Simulation summary

formula	space group	system	theory	remark	result	measured
chalcopyrite SnBeP2	-	-	r²SCAN+rVV10	-	theoretical direct band gap 1.32 eV	-
Ti4CN3	#166	-	linear response in LDA	-	maximum Stoner factor 0.40	-
CaSrO2	#123	-	r2SCAN meta-GGA	-	lattice contribution to the thermal conductivity at 300 K, maximized over direction (Boltzmann equation, r2SCAN functional) 7.06 W/(m·K)	-
Cr2CoMgBa2F14	#15	-	r²SCAN+U	-	thermal-conductivity-weighted median phonon mean free path Λ50 at 300 K (Boltzmann transport, r2SCAN with Hubbard U) 7.0 nm; Γ_4ph/Γ_total of heat-carrying phonons at 300 K (r2SCAN+U, BTE) 16.6 %	-
BiIn2Sm	#123	-	r2SCAN meta-GGA	-	shear elastic modulus 19 GPa; Young's modulus 52 GPa	-
Mn3LiCl8	#12	-	r²SCAN+rVV10	the magnetic order is undecided	maximum local magnetic moment 4.30 Bohr magnetons; spontaneous magnetization 0.00 T; min(E_non-FM) − EFM -3 meV per magnetic atom	-
CuAs	#194	-	r2SCAN meta-GGA	-	compression modulus 113 GPa	-
Tl2CuP	#160	-	optB86b-vdW	with spin-orbit coupling	decomposition energy (negative if stable) 68 meV per atom	-
Al2Pd5Gd	#139	(100) surface	r2SCAN meta-GGA	-	workfunction 4.27 eV	-
HgGe2Sb2	#166	(0001) surface	r²SCAN+rVV10	-	surface formation energy 0.59 J m⁻²	-
NdCuSb2	P4/nmm	-	r2SCAN meta-GGA	-	atomic volume 24.1 A^3/atom	volume 23.15 Å³/atom (diffraction)
BaSe3	P-421m	-	Boltzmann equation in r²SCAN	-	proportion of κL due to wave-like phonon tunnelling at 300 K (Boltzmann equation, r2SCAN) 9.12 %; lattice thermal conductivity anisotropy ratio κ_max/κ_min at 300 K (BTE, r2SCAN) 1.11; minimum principal component of κph(300 K) from the BTE at the r²SCAN level 0.96 W/(m·K); r2SCAN BTE mode-averaged phonon linewidth normalized by frequency at 300 K 3.59 %; lattice thermal conductivity (κxx + κyy + κzz)/3 at 300 K in r2SCAN 1.02 W/(m·K)	thermal conductivity 1.07 W/(m K) (polycrystal, 295 K, total thermal conductivity of a semiconductor)